Calculated properties

| compound | space group | system | experiment | functional | result |
|---|---|---|---|---|---|
| mercury telluride (HgTe) | F-43m, no. 216 | - | formation enthalpy = -33.9 kJ/mol (298 K) | r²SCAN+rVV10 | enthalpy of formation -0.2 eV per atom |
| MgCu2-type HfMo2 | - | - | formation enthalpy = -0.06633 eV/atom (powder, high-temperature direct synthesis calorimetry) | r²SCAN+rVV10 | enthalpy of formation -0.2 eV per atom |
| Hf2TiN (10-10) surface | P63/mmc, no. 194 | - | - | r2SCAN meta-GGA | surface energy σ 1.9 J/m2 |
| Na3CuTe2 | Pnma | temperature: 600, bands: hse06, carriers: electrons, doping: 19 | - | AMSET without the carriers' screening of phonons (r²SCAN's bands fitted to HSE06's, with spin-orbit coupling) | thermoelectric power from AMSET for 10¹⁹ electrons/cm³ at 600 K -200 uV/K; AMSET power factor at 600 K and optimal electron doping 2.6 μW/(cm K²); AMSET power factor at 600 K and optimal electron doping along the most favourable axis 3.2 μW/(cm K²); thermoelectric power factor (PF) anisotropy ratio, best/worst axis, with electron doping optimised for the best axis (AMSET, T = 600 K) 1.5; ZT at optimal n-type doping (T = 600 K, assumed κL) 0.14 |
| KTlBr4 | Pnna, no. 52 | - | - | AMSET without the carriers' screening of phonons (r²SCAN's bands fitted to HSE06's, with spin-orbit coupling) | AMSET-calculated hole mobility μh at 600 K 0.0 cm² V⁻¹ s⁻¹; maximum p-type power factor at 600 K from AMSET 0.4 μW/(cm K²); AMSET-predicted Seebeck coefficient α at nh = 10¹⁹ cm⁻³ and T = 600 K 445 uV/K; ZT_max (p-type, T = 600 K, κph assumed) 0.03; second-best-axis μp at 600 K computed with AMSET 0.0 cm² V⁻¹ s⁻¹; hole POP scattering rate at 600 K (undoped crystal) 1357.6 per ps |
| Ti3VC4 | Cmmm | - | - | phonons alone in r²SCAN, at 300 K | electron mean free path λ at 300 K (r2SCAN, with any SOC correction) 5.5 nm; phonon-limited electrical resistivity at 300 K (r2SCAN, including any spin-orbit correction) 24.85 uOhm cm |
| hcp zinc | P63/mmc, no. 194 | - | - | r2SCAN meta-GGA | net spin moment 0.0 μB/atom |
| zircon-type hafnium silicate | - | - | thermal conductivity = 13.3 W/(m K) (polycrystal, 97.6% dense, 303 K, laser flash and hot disk) | Boltzmann equation in the hybrid HSE06 | highest-to-lowest directional ratio of lattice thermal conductivity κl at 300 K obtained by solving the BTE with HSE06 1.18; smallest eigenvalue of κ_lat (HSE06, phonon BTE, T = 300 K) 18.85 W m⁻¹ K⁻¹; mode-averaged phonon linewidth normalized by frequency at 300 K with the HSE06 hybrid functional 1.0 %; direction-averaged lattice thermal conductivity κ_lat at 300 K from the HSE06 phonon BTE 19.97 W m⁻¹ K⁻¹ |
| zinc cyanamide (ZnCN2) | I-42d, no. 122 | (110) slab | - | r²SCAN+rVV10 | valence band maximum below the vacuum level 6.3 eV |
| Sc6OsO12 | R-3, no. 148 | - | - | r2SCAN meta-GGA | volume per atom 11 Å³ per atom |
| Ta2MoS6 | Cm | - | - | the Boltzmann equation for a metal (on r²SCAN's electron-phonon coupling, with PBEsol's spin-orbit correction) | electron mean free path λ at 300 K (r2SCAN, with any SOC correction) 1.3 nm; phonon-limited electrical resistivity at 300 K (r2SCAN, including any spin-orbit correction) 199.73 uOhm cm; r2SCAN square-wire resistivity ρ (w = 8 nm, T = 300 K, any SOC correction included) 146.0 uOhm cm; τ_Drude (300 K, r2SCAN, SOC-corrected where applicable) 3.5 fs; electrical resistivity anisotropy ratio (max/min) 123.44; ρph(300 K) along the most conductive axis 132.33 uOhm cm |
| Sr5W3O14 | Aea2, no. 41 | - | - | HSE06, on the structure from r²SCAN, of the electrons alone, at long wavelengths | optical birefringence from the HSE06 hybrid functional 0.015; n (HSE06) 1.971 |